Calculated properties

TlCuFe2Se2S2 in P2
functional: r2SCAN
mass density: 5.00 g cm⁻³
formation energy with respect to competing phases: 48 meV/atom
cohesion energy: 3.75 eV atom⁻¹

GaLaCa2S5 in Pnma
functional: r2SCAN
mass density: 3.60 g cm⁻³
formation energy with respect to competing phases: 26 meV/atom
cohesion energy: 4.87 eV atom⁻¹

Ba<sub>5</sub>Ir<sub>2</sub>O<sub>10</sub> in C222<sub>1</sub>, orthorhombic
functional: HSE06
calculated smallest valence-to-conduction band separation at the same k-point: 1.33 eV

ZrTiO4 in P2/c
functional: HSE06
calculated smallest valence-to-conduction band separation at the same k-point: 4.43 eV
measured: ZrTiO4 (alloy, Pbcn): band gap = 3.65 eV (diffuse reflectance at room temperature)